Computed values

- GeSi3 (P3m1): PET-OMat-S (machine-learned potential) compression modulus 77 GPa
- vacancy-ordered double perovskite Cs2PbCl6 (Fm-3m), +1.5% uniaxial strain along [111]: PBE+D3(BJ) (remark: doubtful) harmonic mean of the directional hole effective masses 2.145 m_0
- monoclinic As5 Nb6 P1 (C2), +3% biaxial strain in the (001) plane: DFT (PBEsol) strain energy 34.92 meV per atom, mean in-plane normal stress in the tension-positive convention 10.66 GPa
- MgO (F-43m), on the lattice of ZnO: WC compression modulus 132 GPa; vs measured: unstrained MgO (periclase, Fm-3m): bulk modulus 160 GPa (single crystal, 298 K, adiabatic)
- MoGePt (I4mm): optB86b-vdW volume 15.5 Å³ per atom
- NiAl (R-3m): revPBE volume 12.8 Å³ per atom; vs measured: NiAl (Pm-3m): volume 11.96 Å³/atom (diffraction)
- trigonal As1 In3 P2 (P3m1): PBE0 computed band gap 1.86 eV
- trigonal S7 Se3 Sn5 (P3m1): optB88-vdW computed lowest direct bandgap 0.930 eV
- pyrite-type PdS2 (Pa-3): DFT (PBE) mean density of states in a window of roughly ±0.4 eV centred on EF 0.575 states/eV per atom
- 3R-tungsten disulfide, +0.8% uniaxial strain along [11-20]: optB88-vdW strain energy 0.796 meV per atom, tension-positive uniaxial stress 1.715 GPa
- monoclinic La1 Nb2 O8 Sc1 (C2): DFT (PBEsol) (remark: doubtful) harmonic mean of the directional hole effective masses 1.714 m_0
- ZrSSe, sheet, on the lattice of SnSSe: DFT (r2SCAN) computed band gap 1.14 eV
- monoclinic Al2 Ga2 N5 Sc1 (C2/m): DFT-LDA formation energy -1.24 eV per atom
- monoclinic Ca1 Cl4 Mg1 (P2/m): PBE+D3(BJ) total (electronic + ionic) dielectric constant 5.7
- rhombohedral magnesium metastannate (R32), on the lattice of CdSnO3: SevenNet-l3i5 (machine-learned potential) single-crystal elastic constant C44 37.90 GPa, isotropic Poisson ratio (VRH) 0.254, isotropic aggregate VP 5.272 km/s, aggregate shear-wave velocity VS 3.029 km/s, θD^el 420.3 K
- SiGe (P3m1): DFT (PBEsol) formation energy 0.03 eV per atom
- trigonal Al1 B3 N2 P2 (P3m1): GFN1-xTB (tight binding) volume 10.5 Å³ per atom
- wurtzite gallium arsenide (P63mc): hybrid DFT (HSE06) computed lowest direct bandgap 0.934 eV; vs measured: GaAs (zincblende, F-43m): band gap 1.4 eV
- orthorhombic La2 O6 Sc1 Y1 (Amm2), at 10 GPa: DFT (r2SCAN) (remark: doubtful) electron effective mass m* 2.63 m_0
- SrPbCl4 (R-3m): PET-MAD-S 1.6 (machine-learned potential) compression modulus 41 GPa
- rhombohedral Na2 Nb1 O6 Ta1 (R3), -0.5% uniaxial strain along [0001]: DFT (PBEsol) computed band gap 2.54 eV
- rhombohedral Bi1 Sb3 Se2 Te4 (R3m), -1.5% biaxial strain in the (0001) plane: DFT-LDA strain energy 3.558 meV per atom, mean in-plane normal stress in the tension-positive convention -1.291 GPa
- orthorhombic Co1 Fe4 (Fmmm), -2% uniaxial strain along [010]: MEAM (force field) volume 11.5 Å³ per atom
- Al4HfTiC5 (R3m): MACE-MPA-0 (machine-learned potential) compression modulus 204 GPa
- orthorhombic Hf2 O6 Pb1 Sn1 (Amm2), -1% biaxial strain in the (010) plane: SevenNet-0 (machine-learned potential) volume 14.4 Å³ per atom
- LaNiGa2 (Cmmm), at 6 GPa: DFT-LDA mean density of states in a window of roughly ±0.2 eV centred on EF 0.688 states/eV per atom
- monoclinic Ge1 Hf1 P4 Sn2 (Cm): DFT (PBEsol) (remark: doubtful) formation energy -0.04 eV per atom
- hexagonal magnesium sulfide (P63mc): DFT (r2SCAN) ρ 2.073 g/cm^3, average nearest-neighbor distance 2.447 Å, unit-cell parameter a 4.002 Å, cell length c 26.04 Å, mean distance between the magnesium site and the 4 closest atoms 2.448 Å; vs measured: MgS (Fm-3m): density 2.68 g/cm³ (pycnometry)
- rhombohedral lead fluorosilicate (R-3): DFT-LDA unit-cell parameter a 4.989 Å, cell length c 13.95 Å, ρ 5.790 g/cm^3, average nearest-neighbor distance 1.780 Å, minimum first-shell distance around Pb 2.463 Å, first-shell Pb bond distance (max.) 2.463 Å
- α-Sn (Fd-3m), at 2 GPa: r2SCAN+D3(BJ) mean density of states in a window of roughly ±0.2 eV centred on EF 0.014 states/eV per atom
- tetragonal Ge1 Hf1 O8 Sn1 Zr1 (I-4): SevenNet-0 (machine-learned potential) formation energy -2.55 eV per atom
- thortveitite-type magnesium pyroarsenate, +1% uniaxial strain along [100]: DFT (r2SCAN) strain energy 0.368 meV per atom, tension-positive uniaxial stress 1.219 GPa